First-principles data

| Crystal | Space group | System | Theory | Remark | Mean atomic volume [Å^3/atom] | experiment |
|---|---|---|---|---|---|---|
| Ta2Ni3 | P4/nmm | +1% (001) biaxial strain | SevenNet-l3i5 (machine-learned potential) | - | 13.7 | - |
| Ca2CdPBi | Cmc21 | -0.75% uniaxial strain along [100] | GAM | - | 28.6 | - |
| Ba4Zn6TlCdSn8 | I-42m | - | HSE06 | - | 27.1 | - |
| AgCdGaTe2Se | Cc | -3% (100) biaxial strain | PBEsol | - | 28.3 | - |
| Mo3Se4Te2 | P-6m2 | - | rev-vdW-DF2 | - | 22.7 | - |
| Tl2Se5 | C2/m | - | r2SCAN | - | 28.6 | - |
| BeZnSeTe | Pmm2 | -3% (010) biaxial strain | r2SCAN+D3(BJ) | - | 21.3 | - |
| SnAu2SbBi2 | Cm | - | PET-MAD-S 1.6 (machine-learned potential) | doubtful: it relaxed to a cell whose proportions differ from the given one's by over 8% | 27.9 | - |
| Ga3B4N4P3 | R3m | - | r2SCAN+rVV10 | - | 11.3 | - |
| Co4Pd | I4/mmm | +0.75% (100) biaxial strain | MEAM (force field) | - | 12.0 | - |
| U3Si | I4/mcm | - | MACE-MPA-0 (machine-learned potential) | - | 18.9 | volume 19.77 Å³/atom (diffraction) |
| PbTe | P63/mmc | - | PBEsol | - | 41.5 | PbTe (Fm-3m): volume 33.36 Å³/atom (120 K, diffraction) |
| CaPbSn2Te4 | Imma | Imma ordered phase, 46% dissimilar pairs | HSE06 | - | 33.1 | - |
| Al3B4P5As2 | Imm2 | -0.75% (010) biaxial strain | PET-OMAD-S+D3(BJ) (machine-learned potential) | - | 15.0 | - |
| Zr3W2 | I4/mmm | +1.6% strain applied along the [001] axis | r2SCAN | - | 19.9 | - |
| MAX-phase Nb2GaC | - | - | PBEsol | - | 14.1 | - |
| LaPd4Ga | Cmmm | - | r2SCAN-L | - | 18.4 | - |
| NbAs | I41md | - | WC | - | 17.2 | volume 17.39 Å³/atom (diffraction) |
| CrTi2HfC2N2 | Cm | Cm ordered phase, 29% dissimilar pairs | r2SCAN | - | 10.3 | - |
| W5Al2C3 | R-3m | - | r2SCAN | - | 12.8 | - |
| wurtzite MgSe | P63mc | -2.25% uniaxial strain along [11-20] | MN15 | - | 26.3 | - |
| Ti6Ga2N | Fm-3m | - | HSE06 | - | 14.7 | - |
| SrSi6 | P4/mmm | - | PET-OMat-S (machine-learned potential) | doubtful: it relaxed to a cell whose proportions differ from the given one's by over 8% | 19.5 | - |
| BaAg2InSe4 | I-42m | - | LDA | - | 25.4 | - |